At the r2SCAN+D3(BJ) level, a P dopant on a S site (P_{S}) in WMoSSe₃ in Pmm2 (1 out of 8) shows a lattice constant a of 3.279 Å, a lattice parameter b of 12.74 Å, a unit cell dimension c of 5.671 Å, a ⟨d⟩ from the doped site to its 3 NNs of 2.424 Å and a relative change in mean atomic volume of -0.643 %.

According to LDA, the neutral H interstitial (Hᵢ) in Zr₅Ge₃ in Fmmm (Ge-rich limit, 32-atom supercell) (remark: doubtful: it includes the strain energy of another functional's geometry) has an energy of formation of -1.5 eV.

According to r2SCAN, a neutral Te vacancy (V_{Te}) (3-fold site) in a sheet of Te₂Se (Se-rich limit, 48-atom supercell) has an energy of formation of 0.6 eV.

According to LDA, SnZrS₃ (010) in Pnma (film thickness 7.4 Å) has a calculated band-gap energy of 1.6 eV. In the lab, bulk SnZrS3 (Pnma) shows a band gap of 1.16 eV (powder, optical measurement).

At the PET-MAD-S 1.6 (machine-learned potential) level, a Sn dopant on a Mo site (Sn_{Mo}) in β-MoB₂ in R3̄m (1 out of 8) shows a substitution energy of 5.5 eV.

According to MS0, Zr₄Se₃Te₅ in Pm (remark: doubtful: it includes the strain energy of another functional's geometry) has a formation enthalpy of -1.1 eV per atom.

According to HSE06, a Ta dopant on an Y site (Ta_{Y}) in CsCl-type YIn (1 out of 16) has a density of states within about 0.4 eV of the Fermi energy of 0.517 states/eV per atom.

At the LDA level, Ga₃B₁₅P₁₆O₂ in Cm (near pair) (remark: doubtful: it includes the strain energy of another functional's geometry) shows a pair binding energy (negative = bound) of -1.466 eV.

According to r2SCAN+D3(BJ)-ATM, a Sb dopant on a Se site (Sb_{Se}) (next to 1 Mo and 2 Ti) in a sheet of Ti₂ZrMoSe₈ (1 out of 16) has a density of states within about 0.4 eV of the Fermi energy of 0.260 states/eV per atom, a spin polarisation of the electronic states near the Fermi level of 28.13 %, a net magnetic moment of the simulation cell (spin only) of 3.169 μB and a maximum site-projected spin moment of 1.793 μB.

According to rev-vdW-DF2, Mg₂TeCl₂ in C2/m has a Voigt–Reuss–Hill shear modulus of 15.89 GPa, a Hill Young's modulus EH of 39.92 GPa, a ν_VRH of 0.256, a longitudinal wave velocity of the polycrystalline aggregate of 3.786 km/s, a shear sound speed (polycrystalline) of 2.169 km/s and an elastic Debye temperature θD of 247.7 K.

According to HSE06, a Sr dopant on a Ba site (Sr_{Ba}) in LiBa₄Sb₃O₁₂ in Im3̄m (1 out of 8) has a calculated widest band gap in the vicinity of the Fermi level of 3.543 eV and a calculated occupied-unoccupied gap of 3.543 eV.

According to HSE06, a H dopant on an O site (H_{O}) in zircon-type BiVO₄ (1 out of 24) has a lattice constant a of 7.324 Å, a unit cell dimension c of 6.435 Å, an average distance from the impurity site to its closest neighbour of 1.715 Å and a relative change in mean atomic volume of 0.759 %.

At the PBEsol level, HfNb₂VC₄ in I4/mmm (remark: without LO-TO splitting) shows a highest optical phonon frequency at Γ of 659 cm⁻¹.

At the PET-OMat-S (machine-learned potential) level, S substituting for N (site 4 of 6) in AlB2N3 in Pm (1 in 36) shows a substitution energy of 2.3 eV.

According to HSE06, a Mn dopant on a Be site (Mn_{Be}) in B3 BeS (1 out of 27) has a calculated widest band gap in the vicinity of the Fermi level of 3.477 eV, a calculated occupied-unoccupied gap of 3.477 eV, a net magnetic moment of the simulation cell (spin only) of 5 μB and a maximum site-projected spin moment of 4.304 μB. Measurements on undoped BeS (F-43m) find a band gap of 5.5 eV.

At the r2SCAN level, Y2HfZrN4 in P2/m shows a lattice constant a of 5.738 Å, a lattice parameter b of 3.311 Å and a unit cell dimension c of 5.803 Å.

According to MACE-MPA-0 (machine-learned potential), CuSbSe (010) in Pnma (film thickness 10.2 Å) has a specific surface energy of 0.3 J/m2.

At the r2SCAN level, Sr2MgRh4As3 in C222 shows a lattice constant a of 5.950 Å, a lattice parameter b of 5.951 Å and a unit cell dimension c of 10.58 Å.

According to optPBE-vdW, a film with its surfaces parallel to the (100) planes of MgLa₂P₂ (roughly 12 angstroms thick, using the ordered phase's crystallographic axes, outermost lanthanum atoms replaced by yttrium) has an E_vac − EF of 3.1 eV.

According to r2SCAN, a neutral Fr vacancy (V_{Fr}) in Fr₂AsCl₅ in I4mm (32-atom cell, chemical potentials of the pure elements) has an energy of formation of 5.1 eV.

At the OFR2 level, a neutral N vacancy (V_{N}) (next to 6 Zr) in HfZr₃N₄ in P6̄m2 (32-atom cell, chemical potentials of the pure elements) (remark: doubtful: it includes the strain energy of another functional's geometry) shows an energy of formation of 3.8 eV.

According to HSE06, Ta substituting for Zr (11-fold site) in Hf2Zr7 in P-62m (1 in 21) (remark: doubtful: it includes the strain energy of another functional's geometry) has a substitution energy of 0.6 eV.

According to HISS, a film with its surfaces parallel to the (001) planes of Ag₄Cu (approximately 11 Å in thickness, {103}-oriented in the parent tetragonal frame, palladium in place of the outermost silver) has a density of states within about 0.2 eV of the Fermi energy of 0.189 states/eV per atom.

According to MS1, Zr5Pb3Se in P63/mcm has a density of states within about 0.4 eV of the Fermi energy of 0.487 states/eV per atom.

According to sX-LDA, Hf₂Ir₆B in Fm3̄m has a density of states within about 0.4 eV of the Fermi energy of 0.369 states/eV per atom.

At the HSE06 level, a Na dopant on a Ca site (Na_{Ca}) in CaCuF₅ in C2/c (1 out of 4) (remark: not the ground state; doubtful) shows a substitution energy of 7.8 eV.

At the HSE06+D3(BJ) level, a S dopant on a Se site (S_{Se}) (site 3 of 3) in SbSe in P3̄m1 (1 out of 24) shows a calculated occupied-unoccupied gap of 0.000 eV.

According to r2SCAN, Cu₄ZnCdPb₂Te₈ in Amm2 (remark: doubtful: it includes the strain energy of another functional's geometry) has a formation enthalpy of -0.2 eV per atom.

According to rev-vdW-DF2, Pt₂TeSCl₄ in P1 has a me* of 0.81 mₑ.

At the PET-MAD-S 1.6+D3(BJ) (machine-learned potential) level, an isolated sheet of HBiSe₂O₆ in Cc (layer count 2) shows a cleavage energy Ecl of 0.4 J/m2.

At the r2SCAN level, In3Ga2P3Sb2 in Cm shows a mean atomic volume of 27 Å³ per atom.

According to HSE06, the (001) surface of Cs2PdH2 in Pnnm (13.6 Å film) has an ionization potential (IP) of 3.3 eV.